When M-type LuTaO4 (C2/c) is calculated with SevenNet-0 (machine-learned potential), the mean atomic volume is 12.0 Å3/atom. Experimentally, LuTaO4 (P2/c) has a volume of 11.92 Å³/atom (diffraction). We ran DFT-PBEsol on Cs2SnGeBr6 (P4/mmm) and found that its mean atomic volume is 35.7 Å3/atom. We ran PET-OMat-S (machine-learned potential) on the molybdenum nitride Mo2N (R-3m) (-2.25% biaxial strain in the (0001) plane) and found that its mean atomic volume is 11.8 Å3/atom. In experiments on unstrained Mo2N (I41/amd), the volume is 11.76 Å³/atom (diffraction). When PbNi3Sn4O12 (Im-3) is calculated with PBE+U, the mean atomic volume is 12.0 Å3/atom.